Computed values

## Ni4SiGe3 (space group P21/m)
optB86b-vdW results
density of states within about 0.4 eV of the Fermi energy: 0.300 states/eV per atom

## rutile vanadium(IV) oxide(100) slab (space group P4₂/mnm), film thickness 11.3 Å
DFT (PBE) results
remark: doubtful: it includes the strain energy of another functional's geometry
specific surface energy: 0.6 J/m^2

## Si4GeC3 (space group P-43m)
DFT (PBE) results
mean atomic volume: 13 Å^3/atom

## CoAg(112̄0) slab (space group R3̄m), film thickness 6.7 Å
MACE-MPA-0 (machine-learned potential) results
specific surface energy: 1.0 J/m^2

## CoPtNi(110) slab (space group I4mm), film thickness 3.7 Å
DFT (PBEsol) results
mean distance to the closest neighbouring atom: 2.367 Å
separation of the film's two opposite outermost atomic planes: 1.920 Å
shortest interatomic contact: 2.302 Å

## 1T-PtSSe, atomically thin sheet, number of layers: 4
DFT (PBE) results
remark: doubtful
density of states within about 0.2 eV of the Fermi energy: 0.143 states/eV per atom

## RuRh(112̄0) slab (space group R3̄m), film thickness 5.4 Å
MACE-MPA-0 (machine-learned potential) results
specific surface energy: 2.6 J/m^2

## CaMgZn4As4 (space group P2/m), Lu substituting for Ca, 1 in 4
PET-MAD-S 1.6 (machine-learned potential) results
substitution energy: 0.3 eV

## ZrMoS₄ (space group Pmma), S_Mo[0], 24-atom supercell, referenced to the pure elements
MACE-MPA-0 (machine-learned potential) results
remark: doubtful: it includes the strain energy of another functional's geometry
energy of formation: 4.7 eV

## 3R-tungsten disulphide, atomically thin sheet, number of layers: 2
hybrid DFT (HSE06) results
remark: doubtful
electron affinity χ: 3.6 eV

## AuInSn(0001) slab (space group R3̄m), film thickness 15.3 Å
PBE+D3 results
theoretical band-gap energy: 0.0 eV

## SnSi₃(112̄0) slab (space group R3m), 12.2 Å slab, dangling bonds saturated with H
HSEsol results
ionisation energy: 4.9 eV

## Ni2GeSi (space group P21/m), (001) surface, 5.7 Å film
DFT (r2SCAN) results
specific surface energy: 1.5 J/m^2

## Sn₂Si₄C₅Ge (space group Cm)
r2SCAN+D3(BJ)-ATM+SOC results
density of states within about 0.4 eV of the Fermi energy: 0.054 states/eV per atom

## alpha-cristobalite germanium oxide(001) slab (space group P4₁2₁2), film thickness 7.2 Å
PBEsol+D3(BJ) results
remark: doubtful: it includes the strain energy of another functional's geometry
specific surface energy: 1.7 J/m^2

## Ge3N4 (space group I-43d)
DFT (PBE) results
lattice parameter along the a axis: 6.878 Å

## PdNiSi₂(010) slab (space group Pmn2₁), film thickness 10.7 Å
DFT (PBEsol) results
mean distance to the closest neighbouring atom: 2.329 Å
separation of the film's two opposite outermost atomic planes: 9.517 Å
shortest interatomic contact: 2.248 Å

## MoNiSi(110) slab (space group F4̄3m), film thickness 9.9 Å
AM05 results
remark: doubtful: it includes the strain energy of another functional's geometry
specific surface energy: 2.1 J/m^2

## Bi₃SbSeTe₅ (space group Cm), atomically thin sheet, number of layers: 2
r2SCAN+D3(BJ) results
orientationally averaged effective hole mass (harmonic average): 0.901 m_e

## GeSiO₄ (space group Cmmm), Sb_Si, 25% Sb-doped
DFT (PBE) results
theoretical largest spacing between adjacent energy levels near the Fermi level: 1.274 eV
theoretical gap between the highest occupied and lowest unoccupied levels: 0.000 eV

## Li2Y (space group Fd-3m)
DFT (r2SCAN) results
remark: doubtful: the average over energy may be far from the value at the Fermi level itself, and can even change the other way
density of states within about 0.4 eV of the Fermi energy: 0.844 states/eV per atom

## MgCdZn₂Te₄(010) slab (space group Cm), film thickness 4.4 Å
DFT (LDA) results
electron affinity χ: 3.2 eV

## wurtzite ZnTe (space group P63mc), (10-10) surface, 7.4 Å film
PBE+D3(BJ) results
theoretical band-gap energy: 2.1 eV
expt.: ZnTe (P63mc): band gap = 2.3 eV (nanostructure, micro-photoluminescence of single nanowires at room temperature)

## Na₂LiN₃O₆(010) slab (space group Imm2), film thickness 15.4 Å
r2SCAN+rVV10 results
electron affinity χ: 2.8 eV